Calculated properties

When GaInPSb (P3m1) is calculated with GGA-PBEsol (remark: doubtful), the mean Fermi speed is 3.645 10⁵ m/s.

We ran GGA-PBEsol on the (100) surface of rutile-type PdF2 (P42/mnm) (4.8 Å film) and found that its specific surface energy is 0.51 J/m^2.

We ran GGA-PBEsol on a (100) slab of Al4Ba (I4/mmm) (13.6 Å film) and found that its specific surface energy is 0.89 J/m^2.

When a Sn-for-Nb substitution (site 1 of 2) in Nb2LiNaO6 (R3) (1 in 8) is calculated with GGA-PBE, the substitution energy is 6.30 eV.

When a (001) slab of ferrous sulfide (Pnma) (11.1 Å film) is calculated with optB86b-vdW (remark: doubtful: it includes the strain energy of another functional's geometry), the specific surface energy is 0.92 J/m^2.

When an Al-for-Ge substitution in GeSi5 (P-1) (1 in 4) is calculated with rSCAN, the calculated width of the largest electronic gap close to E_F is 0.512 eV and the calculated occupied-unoccupied gap is 0.000 eV.

When Sr2Ag2AsPb (P-6m2) is calculated with MACE-MPA-0 (machine-learned potential), the ΔE_f is -0.53 eV atom⁻¹.

We ran HSE06 on monoclinic zirconium oxide (P21/c) and found that its calculated width of the largest electronic gap close to E_F is 5.208 eV and its calculated occupied-unoccupied gap is 5.208 eV. Experimentally, it has a band gap of 5.5 eV.

When a (11-20) slab of ZnHgSeTe (P3m1) (4.3 Å film) is calculated with r²SCAN, the CBM depth below vacuum is 3.60 eV.

When the (001) surface of rock-salt InN (Fm-3m) (18.6 Å film) is calculated with LDA (remark: doubtful), the electron work function is 4.58 eV.

When NbHfN2 (P-6m2) is calculated with r²SCAN, the lattice parameter along the a axis is 3.042 Å, the lattice constant c is 5.545 Å, the mass density is 11.19 g/cm^3, the mean NN distance is 2.226 Å and the average bond length from Hf to its 6 closest atoms is 2.261 Å.

We ran r²SCAN on a (110) slab of molybdenum (Im-3m) (6.7 Å film) and found that its mean NN distance is 2.662 Å, its extent of the slab's atomic coordinates along the surface normal is 4.291 Å and its closest atom–atom distance is 2.662 Å.